First-principles data

According to PET-OMat-S (machine-learned potential), FeCoRh2As4 in Cc has a cell volume per atom of 14.8 Å³ per atom.

At the PET-OMat-S (machine-learned potential) level, Mn4Co3Ni in I4/mmm shows a cell volume per atom of 11.8 Å³ per atom.

In experiments on AlTaO4 (C2/m), the volume is 11.73 Å³/atom (diffraction). According to PBEsol, AlTaO4 in P21 has a cell volume per atom of 9.8 Å³ per atom.

According to PET-MAD-S 1.6 (machine-learned potential), Cu2ZrS3 in Cm has a cell volume per atom of 17.7 Å³ per atom.

At the LDA level, CaSr3Ni in Fmm2 shows a cell volume per atom of 35.8 Å³ per atom.

At the LDA level, K2Li2TiS4 in P1 shows a cell volume per atom of 21.8 Å³ per atom.

At the PBEsol level, SnGe2SiSe8 in P2 shows a cell volume per atom of 27.5 Å³ per atom.

At the HSE06 level, Mg3Pd2Au4Zn3 in Imm2 shows a cell volume per atom of 16.1 Å³ per atom.

At the PBEsol level, Pt3Sn4 in C2/m shows a cell volume per atom of 21.0 Å³ per atom.

At the PBEsol level, Hf4NbW3C6 in P1 shows a cell volume per atom of 12.6 Å³ per atom.

At the MACE-MPA-0 (machine-learned potential) level, Rh2NiGe in Fm-3m shows a cell volume per atom of 13.2 Å³ per atom.

According to SOGGA11, Al4SbP3 in P-43m has a cell volume per atom of 22.4 Å³ per atom.

At the PBEsol level, HfZr2TiO8 in Imm2 shows a cell volume per atom of 12.0 Å³ per atom.

According to r2SCAN, Y3Ru2Zn in P4/mmm has a cell volume per atom of 20.7 Å³ per atom.

At the PET-OMat-S (machine-learned potential) level, CrPd4 in I4/m (remark: not the ground state) shows a cell volume per atom of 15.0 Å³ per atom.

At the PBEsol level, VTe4 in P4/mcc shows a cell volume per atom of 27.1 Å³ per atom.

At the r2SCAN level, Cs2K2Zn4SbP3 in Cm shows a cell volume per atom of 28.1 Å³ per atom.

According to EAM (force field), Ti4Co3Pd in C2/m has a cell volume per atom of 14.9 Å³ per atom.

According to SevenNet-l3i5 (machine-learned potential), Ta11Nb in Cmmm has a cell volume per atom of 18.3 Å³ per atom.

At the PBEsol level, Ru2Ni7PtPd2 in I4mm shows a cell volume per atom of 12.0 Å³ per atom.

At the rMS-RPBEl level, HfZr2TiS6O2 in C2 shows a cell volume per atom of 23.0 Å³ per atom.

According to r2SCAN, LaY4Se5 in R-3m has a cell volume per atom of 24.8 Å³ per atom.

At the SevenNet-0 (machine-learned potential) level, Pd2NiAu in R-3m shows a cell volume per atom of 15.3 Å³ per atom.

At the MACE-MPA-0 (machine-learned potential) level, TiW2CrN2 in P4mm shows a cell volume per atom of 11.2 Å³ per atom.

According to PBEsol+D3(BJ), InGeTe in R-3m has a cell volume per atom of 30.0 Å³ per atom.

At the r2SCAN level, Co2Pd3Ni in P3m1 shows a cell volume per atom of 13.0 Å³ per atom.

At the HSE06 level, LaLu3Co2Sn5 in Cm shows a cell volume per atom of 23.0 Å³ per atom.

At the MACE-MPA-0 (machine-learned potential) level, Ni6GaAl5 in Cmmm shows a cell volume per atom of 12.1 Å³ per atom.

According to r2SCAN, FrRhF6 in R-3 has a cell volume per atom of 18.3 Å³ per atom.

At the PET-OMat-S (machine-learned potential) level, Ag4In5 in C2/m shows a cell volume per atom of 23.2 Å³ per atom.

According to PET-OMat-S (machine-learned potential), URh2B2C in Fmmm has a cell volume per atom of 12.3 Å³ per atom.

At the PBEsol level, Co8Fe4Si3Ge in P4/mmm shows a cell volume per atom of 10.8 Å³ per atom.